Calculations on zinc-blende AlN with AM05 yield a computed E_g (direct) of 4.136 eV. Measurements on AlN (F-43m) find a smallest direct gap of 5.93 eV (film, spectroscopic ellipsometry). With PBEsol, we obtain for Mg2Pd3Zn (P4/mmm) an elastic stiffness coefficient c33 of 141.8 GPa, an elastic stiffness coefficient c44 of 73.58 GPa, a Voigt-Reuss-Hill Poisson ratio ν_VRH of 0.322, a longitudinal wave speed c_L in a polycrystal of 4.798 km/s, a S-wave velocity of the polycrystalline material of 2.458 km/s and an elastic-constant Debye temperature T_D of 333.3 K. Calculations on SnHfO3 (R3m) ((0001) biaxial strain, ε_∥ = -4.5%, ε_⊥ = 0) with DD-r²SCANH yield a computed bandgap energy of 4.13 eV. With SevenNet-l3i5 (machine-learned potential), we obtain for MgHfF6 (Fm-3m) a lowest zone-center optical phonon frequency (negative if imaginary) of 21.03 cm-1. Calculations on Hg4Zn3Se2Te5 (R3m) (+2.4% biaxial strain in the (11-20) plane) with PBEsol yield a lowest zone-center optical phonon frequency (negative if imaginary) of 15.71 cm-1. Calculations on HfPtSe3Te (P3m1) (+1.5% equibiaxial strain in (0001)) with HSE06+D3(BJ) yield a volume of 23.3 A^3/atom. Calculations on LaAuSe2 (Pnnm) ((010) biaxial strain, ε_∥ = -4.5%, ε_⊥ = 0) with HSE06 yield an average nearest-neighbor distance of 2.569 angstrom, a minimum distance from La to its nearest neighbors of 2.953 angstrom and a longest center-to-vertex distance in the La coordination polyhedron of 2.964 angstrom. With PBEsol, we obtain for ordered PbS0.6Se0.4 (Immm) an E_form of -0.55 eV per atom. With PBEsol, we obtain for HfNb2C2 (Immm) an intrinsic resistivity at 300 K of 15.8 μΩ-cm. With PET-OMat-S (machine-learned potential), we obtain for LaPtNiAl (R3m) a Hill-averaged shear modulus G_H of 30.98 GPa, an E_VRH of 82.99 GPa, an elastic stiffness coefficient c11 of 147.9 GPa, an elastic stiffness coefficient c12 of 61.91 GPa, an elastic stiffness coefficient c13 of 58.42 GPa and an elastic stiffness coefficient c33 of 125.5 GPa. With HSE06, we obtain for MoPAs (C2/m) a volume of 15.3 A^3/atom. Calculations on Ta3Ga (P4/mmm) with PBEsol yield a lowest zone-center optical phonon frequency (negative if imaginary) of 115.0 cm-1. Calculations on Al2Pd3Zn (P4/mmm) (fixed Mg2Pd3Zn cell) with HSE06 (remark: without LO-TO splitting) yield an ω_max(Γ) of 263 cm-1. Calculations on RbK2TlBr4 (P2/m) with HSE06 (remark: without LO-TO splitting) yield an ω_max(Γ) of 121 cm-1. Calculations on LiAgIn2Se2S2 (C2) with PBEsol yield a hole eff. mass (directional harmonic avg.) of 0.314 mₑ, a Hill-averaged shear modulus G_H of 15.04 GPa, an E_VRH of 40.56 GPa, a highest Γ-point phonon frequency of the simulation cell of 366.7 cm-1, a mixing enthalpy with respect to I-4 LiAgIn2S4 and I-4 LiAgIn2Se4 of 1.834 meV per atom and a Voigt-Reuss-Hill Poisson ratio ν_VRH of 0.348. With PBEsol, we obtain for BeO2 (Pa-3) a computed E_g (direct) of 4.187 eV. With PBEsol, we obtain for α-MgH2 (P42/mnm) (P = 1.5 GPa) (remark: without LO-TO splitting) an ω_max(Γ) of 1527 cm-1. With HSE12s, we obtain for SrNi2As2 (I4/mmm) (-1.5% equibiaxial strain in (100)) (remark: without LO-TO splitting) an ω_max(Γ) of 241 cm-1. Calculations on β-V2O5 ((001) biaxial strain, ε_∥ = +2.4%, ε_⊥ = 0) with rVV10 yield a lowest zone-center optical phonon frequency (negative if imaginary) of 62.56 cm-1. With PBEsol, we obtain for CuAgGa2Br8 (C2) a static relative permittivity of 5.7. Calculations on ordered Ba0.5Sr0.5CuSF (P4mm) (+2.4% shear deformation between [110] and [001]) with r²SCAN yield a lowest zone-center optical phonon frequency (negative if imaginary) of 57.02 cm-1, a mean electronic dielectric constant ε_∞ of 5.009 and a n_avg (long-wavelength limit, mean over directions) of 2.238. With PBEsol, we obtain for LuCoF6 (R-3) a magnetization M of 0.50 Bohr magnetons per atom. With WC, we obtain for HfTi2In (P4/mmm) a computed bandgap energy of 0.00 eV. With HSE06, we obtain for SnGeSi (Imm2) (remark: doubtful: it relaxed to a cell whose proportions differ from the given one's by over 8%) an E_form of 0.47 eV per atom. With HSE06, we obtain for Ba3P2O2Se6 (P-3m1) (+0.75% biaxial strain in the (0001) plane) a computed bandgap energy of 1.98 eV. Calculations on TiCuZnSn (Pmmm) with rSCAN yield a DOS near E_F (about ±0.2 eV) of 0.409 states/eV per atom and a mean magnitude of the group velocity on the Fermi surface of 4.952 10⁵ m/s. With HSE06, we obtain for CdB2O4 (Cccm) a volume of 9.4 A^3/atom. With revPBE0, we obtain for CdB2SiO6 (R-3) a computed E_g (direct) of 7.061 eV, a Hill-averaged shear modulus G_H of 79.82 GPa, an E_VRH of 206.3 GPa, an elastic stiffness coefficient c11 of 405.4 GPa, an elastic stiffness coefficient c12 of 123.5 GPa and an elastic stiffness coefficient c13 of 88.64 GPa. Calculations on wurtzite MgTe (P63mc) with HSE06 (remark: doubtful: it includes the strain energy of another functional's geometry) yield an E_form of -1.04 eV per atom. Experiment gives it a formation enthalpy of -209.2 kJ/mol, or -1.084 eV/atom (wurtzite, 298 K). Calculations on NbCoNiSi2 (F222) with rMS-RPBEl yield a DOS near E_F (about ±0.4 eV) of 0.516 states/eV per atom, a spin polarization P close to the Fermi level of 12.03 % and a largest single-site spin moment (m_max) of 0.556 Bohr magnetons. With BEEF-vdW, we obtain for V2Co (I4/mcm) an elastic stiffness coefficient c33 of 356.9 GPa, an elastic stiffness coefficient c44 of 67.30 GPa, a Voigt-Reuss-Hill Poisson ratio ν_VRH of 0.358, a longitudinal wave speed c_L in a polycrystal of 6.415 km/s, a S-wave velocity of the polycrystalline material of 3.013 km/s and an elastic-constant Debye temperature T_D of 432.8 K. Calculations on Zr2FeZn3 (R-3m) with r²SCAN yield a magnetization M of 0.00 Bohr magnetons per atom.